{"formula": "NbFe4Al5", "sg": "C2/m", "xc": "DFT (PBEsol)", "remark": "the magnetic order is undecided", "maximum local moment m_max [μB]": 0.08, "μ0M [T]": 0.00, "absolute spin polarisation at the Fermi level [%]": 28, "E(lowest non-FM order) − E(FM) [meV per magnetic atom]": 0.0}
{"formula": "RbTaTe₃", "sg": "C222₁, orthorhombic", "xc": "hybrid DFT (HSE06)", "theoretical band gap Eg [eV]": 0.0}
{"formula": "ReSi", "sg": "Pm-3m, cubic", "xc": "DFT (r2SCAN)", "cell volume per atom [Å^3/atom]": 13, "experimental value": "ReSi (P213): volume 13.61 Å³/atom (diffraction)"}
{"formula": "Ti₂ZnN", "sg": "Cmcm, orthorhombic", "xc": "DFT (r2SCAN)", "volumetric mass density [g/cm^3]": 5.78, "cohesive energy of the solid [eV per atom]": 5.08, "N(EF) [per eV per atom]": 0.52}
{"formula": "hexagonal perovskite Ba₃LaRu₂O₉", "xc": "DFT (r2SCAN)", "volumetric mass density [g/cm^3]": 6.39, "formation energy with respect to competing phases [meV/atom]": -3, "cohesive energy of the solid [eV per atom]": 5.67}
{"formula": "NaInTe₂", "sg": "I-42d, tetragonal", "xc": "r2SCAN+rVV10", "cell volume per atom [Å^3/atom]": 37, "experimental value": "NaInTe2 (I4/mcm): volume 31.53 Å³/atom (diffraction)"}
{"formula": "Cs2TlGaCl6", "sg": "Fm-3m", "xc": "r2SCAN+rVV10", "cell volume per atom [Å^3/atom]": 31}
{"formula": "Ca₂AuBi", "sg": "P2₁/m, monoclinic", "xc": "DFT (PBE)", "net magnetization [Bohr magnetons per atom]": 0.0}
{"formula": "CoMnN₂", "sg": "I-42d, tetragonal", "xc": "DFT (r2SCAN)", "net magnetization [Bohr magnetons per atom]": 0.0}
{"formula": "PbLa₂MnO₆", "sg": "Fm-3m, cubic", "xc": "r2SCAN+U", "maximum local moment m_max [μB]": 3.75, "μ0M [T]": 0.00, "absolute spin polarisation at the Fermi level [%]": 0.0, "E(lowest non-FM order) − E(FM) [meV per magnetic atom]": -151.8}
{"formula": "NaCuTi2O6", "sg": "Cmmm", "xc": "DFT (r2SCAN)", "volumetric mass density [g/cm^3]": 4.32, "cohesive energy of the solid [eV per atom]": 5.55, "N(EF) [per eV per atom]": 0.011}
{"formula": "LiCu₂PS₄", "sg": "I-42m, tetragonal", "xc": "DFT (r2SCAN)", "net magnetization [Bohr magnetons per atom]": 0.0}
{"formula": "MnC2O5", "sg": "Fd-3m", "xc": "r2SCAN+U+rVV10", "net magnetization [Bohr magnetons per atom]": 0.6}
{"formula": "Tl₂SrO₄", "sg": "Fd-3m, cubic", "xc": "DFT (r2SCAN)", "volumetric mass density [g/cm^3]": 7.99, "formation energy with respect to competing phases [meV/atom]": 54, "cohesive energy of the solid [eV per atom]": 3.91}
{"formula": "Li₂ZnSi", "sg": "P6₃/mmc, hexagonal", "xc": "DFT (r2SCAN)", "net magnetization [Bohr magnetons per atom]": 0.0}
{"formula": "ThSiI", "sg": "P-3m1", "xc": "r2SCAN+rVV10", "heat of formation [eV per atom]": -1.1}
{"formula": "MgCd₄TeSe₄", "sg": "I-4, tetragonal", "xc": "DFT (r2SCAN)", "net magnetization [Bohr magnetons per atom]": 0.0}
{"formula": "CaMn₂Sb₂", "sg": "P-3m1, trigonal", "xc": "DFT (r2SCAN)", "theoretical minimum direct band gap [eV]": 1.16}
{"formula": "TlCuMn2Se3", "sg": "Cmme", "xc": "DFT (r2SCAN)", "cell volume per atom [Å^3/atom]": 23}
{"formula": "cubic Cs3Sb", "sg": "Fm-3m", "xc": "HSEsol", "heat of formation [eV per atom]": -0.4}
{"formula": "Gd₂Rh₂Pd₂P₃", "sg": "I-4m2, tetragonal", "xc": "DFT (r2SCAN)", "net magnetization [Bohr magnetons per atom]": 1.6}
{"formula": "CrThSe₃", "sg": "Pnma, orthorhombic", "xc": "DFT (r2SCAN)", "heat of formation [eV per atom]": -1.5}
{"formula": "KMo3Se3", "sg": "P63/m", "xc": "hybrid DFT (HSE06)", "net magnetization [Bohr magnetons per atom]": 0.0}
{"formula": "Cs₂Se₃", "sg": "Cmc2₁, orthorhombic", "xc": "DFT (r2SCAN)", "volumetric mass density [g/cm^3]": 4.27, "formation energy with respect to competing phases [meV/atom]": -40, "cohesive energy of the solid [eV per atom]": 2.79}